[PBEsol+D3] cassiterite (SnO2), +1.2% biaxial strain in the (110) plane: cell volume per atom = 12.2 Å³ per atom [expt.: unstrained SnO2 (P42/mnm): volume = 11.97 Å³/atom (diffraction)]
[r²SCAN] orthorhombic TaNb2W2Mo (Cmmm, #65) (remark: without LO-TO splitting): highest optical phonon frequency at Γ = 235 cm-1
[GGA-PBEsol] monoclinic CaYLiS3 (C2/m, #12): effective mass of electrons = 0.39 m0
[GGA-PBEsol] tetragonal Al4SnSiSe2 (I-4, #82): polycrystalline longitudinal sound velocity = 5.194 km s⁻¹, speed of sound (shear waves, polycrystal) = 2.818 km s⁻¹, θ_D from the mean sound velocity = 320.4 K
[BLYP] cubic TiNH (F-43m, #216): cell volume per atom = 8.8 Å³ per atom
[r²SCAN] rhombohedral LuTlS2 (R-3m, #166): lowest zone-center optical phonon frequency (negative if imaginary) = 46.22 cm-1
[HISS] monoclinic Ba3SrSn2Te6 (Cm, #8) (remark: doubtful: it includes the strain energy of another functional's geometry): enthalpy of mixing ΔH_mix from the P-3m1 end members Ba2SnTe3 and Sr2SnTe3 = 1.379 meV atom⁻¹
[DFT-LDA] tetragonal YAlO2S (P4mm, #99): cell volume per atom = 14.1 Å³ per atom
[LC-ωPBE+SOC] CsSrInBr6 (P312): calculated lowest direct bandgap = 9.128 eV
[GGA-PBEsol] Ga2AlAs3 (I-4m2), at 1.5 GPa: cell volume per atom = 22.3 Å³ per atom
[PET-OMat-S (machine-learned potential)] monoclinic NaPS2 (C2/c, #15): lowest zone-center optical phonon frequency (negative if imaginary) = -75.91 cm-1
[GGA-PBEsol] tetragonal Ge13C (I-4m2, #119), +2% biaxial strain in the (001) plane: DOS near E_F (about ±0.4 eV) = 0.122 states/eV per atom, E_strain = 6.565 meV atom⁻¹, mean in-plane stress (negative in compression) = 2.365 GPa